Computed values

Q: What does r2SCAN+U give for cubic perovskite FeBaO3?
A: The magnetization M is 0.80 μB per atom.
Measurements on it find a saturation moment per atom of 0.7 μB (cubic perovskite, powder, in a saturating field, magnetisation).

Task: estimate the r2SCAN meta-GGA result for CdBa2N2 [I4/mmm, No. 139].
Answer: magnetization M 0.00 μB per atom

Q: What does r2SCAN+rVV10 give for alpha-NaFeO2-type SrHfN2 [R-3m]?
A: The magnetization M is 0.00 μB per atom.

Q: What does r2SCAN meta-GGA give for Pt4Fe5 [C2/m, No. 12]?
A: The magnetization M is 1.84 μB per atom.

Q: What does r2SCAN meta-GGA give for Ti4Sc4N7 [R3m, No. 160]?
A: The magnetization M is 0.00 μB per atom.

Q: What does r2SCAN+rVV10 give for ordered Cs0.5K0.5InF3 [P2_1/m, No. 11]?
A: The magnetization M is 0.00 μB per atom.

Task: estimate the HSE06 hybrid DFT result for tetragonal tungsten trioxide [P4/nmm, No. 129].
Answer: magnetization M 0.00 μB per atom

Q: What does r2SCAN meta-GGA give for Ta5Sn3O15 [P4bm, No. 100]?
A: The magnetization M is 0.00 μB per atom.

Q: What does r2SCAN+rVV10 give for SnRaO3 [P6_3/mmc, No. 194]?
A: The magnetization M is 0.00 μB per atom.

Q: What does r2SCAN+U give for Fe11TiP8O32 [P1, No. 1]?
A: The magnetization M is 0.04 μB per atom.

Task: estimate the r2SCAN+rVV10 result for Na3VSe4 [P212121].
Answer: magnetization M 0.00 μB per atom

Q: What does HSEsol give for SnGaCuSeS3 [P1, No. 1]?
A: The magnetization M is 0.00 μB per atom.

Task: estimate the r2SCAN meta-GGA result for HgSn6As2 [Fd-3m].
Answer: magnetization M 0.00 μB per atom

Task: estimate the r2SCAN meta-GGA result for Al2CdGeAs4 [P-42m, No. 111].
Answer: magnetization M 0.00 μB per atom

Task: estimate the r2SCAN meta-GGA result for La2N3 [I-43d, No. 220].
Answer: magnetization M 0.00 μB per atom

Q: What does r2SCAN meta-GGA give for Sc3BiGe6Te12 [P-1, No. 2]?
A: The magnetization M is 0.00 μB per atom.

Task: estimate the r2SCAN meta-GGA result for Yb2Al47B98 [P6/m].
Answer: magnetization M 0.00 μB per atom

Q: What does r2SCAN meta-GGA give for ScZnCuO3 [R3m, No. 160]?
A: The magnetization M is 0.00 μB per atom.

Task: estimate the r2SCAN+rVV10 result for half-Heusler IrTiSb [F-43m, No. 216].
Answer: magnetization M 0.00 μB per atom

Task: estimate the r2SCAN meta-GGA result for Hf3S4 [P63/m].
Answer: magnetization M 0.00 μB per atom

Q: What does r2SCAN meta-GGA give for Ga5Ni4Co3 [Pmm2, No. 25] (remark: the magnetic order is undecided)?
A: The magnetization M is 0.43 μB per atom.

Task: estimate the DFT (PBEsol) result for Be2WTi [Fm-3m, No. 225].
Answer: magnetization M 0.00 μB per atom

Q: What does r2SCAN meta-GGA give for Ni6Re4Nb2P11S2 [R3m, No. 160]?
A: The magnetization M is 0.00 μB per atom.

Task: estimate the r2SCAN meta-GGA result for HfK2O3 [Pnma, No. 62].
Answer: magnetization M 0.00 μB per atom